First-principles data

chalcopyrite GaAlAs2 (space group I-42d), (110) surface, 6.0 Å film / DFT-r2SCAN / computed min. direct gap: 0.755 eV
TaWSe4 (space group Pmma), neutral tungsten-site vacancy, 24 atoms/cell / HISS (remark: doubtful: the cells may differ in a second way, such as a distortion that only some of them made, so their differences needn't come from the stated change) / electronic density of states near the Fermi level (within about 0.4 eV): 0.212 states/eV per atom
Hf4Zr2MnZn5 (space group Cm) / DFT-HSE06 (remark: doubtful: it includes the strain energy of another functional's geometry) / E_form: -0.11 eV per atom
ZnWO4 (space group I41/a) / DFT-HSE06 / computed electronic band gap: 3.62 eV
Ag3GeS4 (space group Pmn21), (010) face, d_slab = 13.6 Å / DFT-r2SCAN / nearest-neighbor distance averaged over all atoms: 2.332 Å / separation of the film's two opposite outermost atomic planes: 11.88 Å / min. internuclear distance: 2.221 Å
SmScGe (space group I4/mmm) / DFT-r2SCAN / electronic density of states near the Fermi level (within about 0.2 eV): 1.600 states/eV per atom / DOS spin polarization near EF: 88.63 % / maximum atom-resolved spin moment: 5.693 μ_B
SrZn2AlSi (space group I4mm) / DFT-HSE06 / electronic density of states near the Fermi level (within about 0.4 eV): 0.194 states/eV per atom
Mg2ZrPt3 (space group P4/mmm), scandium substituting for zirconium, sublattice concentration 1/4 / HSEsol / electronic density of states near the Fermi level (within about 0.4 eV): 0.351 states/eV per atom
CsAcTe2 (space group R-3m) / DFT-r2SCAN / directionally averaged hole effective mass (harmonic mean): 0.538 m0
Ca2FePbO6 (space group P21/c) / HLE16 (remark: not the ground state) / maximum atom-resolved spin moment: 3.470 μ_B
La12AlSn3 (space group P4/mmm), neutral native tin interstitial, 32 atoms/cell / DFT-r2SCAN / electronic density of states near the Fermi level (within about 0.4 eV): 1.044 states/eV per atom
HgPbSn4TeSSe4 (space group Cmmm) / DFT-r2SCAN / volume per atom: 27.5 Å3/atom
TaMo10 (space group C2/m), neutral molybdenum-site vacancy (site 4 of 5), supercell size: 33 atoms, chemical potential limit: Ta-rich / DFT-PBEsol / ΔEf: 3.39 eV
KBiSe2 (space group R3m), neutral selenium-site vacancy (site 1 of 2), 28 atoms/cell / vdW-DF2 / computed widest gap in the density of states around EF: 0.769 eV / computed HOMO-LUMO energy gap ΔEHL: 0.769 eV; vs experiment: KBiSe2 (R-3m): optical gap 1.09 eV (at room temperature, by diffuse reflectance, on a powder)
V2Pd2C (space group R-3m), (10-11) face, d_slab = 4.9 Å / DFT-PBEsol / specific surface energy: 2.25 J/m^2
cubic Hf3N4 (space group I-43d), Cr substituting for Hf, 1 in 12 / PBEsol+DMFT / largest long-lived d-shell local moment in the paramagnetic state: 2.085 μ_B / maximum short-time (τ = 0) d-shell moment: 2.517 μ_B
YScGa (space group P4/nmm) / DFT-HSE06 / electronic density of states near the Fermi level (within about 0.4 eV): 0.789 states/eV per atom
Zr2W2C3 (space group R-3m), (11-20) face, d_slab = 6.3 Å / PET-OMat-S (machine-learned potential) / specific surface energy: 2.77 J/m^2
RuSn4 (space group Ccce) / DFT-PBEsol / volume per atom: 22.7 Å3/atom
Cd2Zn3Se5 (space group R3m), (11-20) surface, 4.1 Å film / DFT-r2SCAN / computed electronic band gap: 2.59 eV
Sc4AsTe3 (space group Cmmm), nickel substituting for arsenic, sublattice concentration 1/4 / optPBE-vdW / electronic density of states near the Fermi level (within about 0.4 eV): 0.583 states/eV per atom
Mg6Ir (space group Cmcm), indium substituting for magnesium (next to 1 Ir and 8 Mg), sublattice concentration 1/36 / DFT-r2SCAN / electronic density of states near the Fermi level (within about 0.4 eV): 0.416 states/eV per atom
Ti5N (space group C2/c) / OFR2 (remark: doubtful: it includes the strain energy of another functional's geometry) / E_form: -0.73 eV per atom
BaAuAl2Ge (space group I4mm), (100) face, d_slab = 11.1 Å / SOGGA / computed electronic band gap: 0.00 eV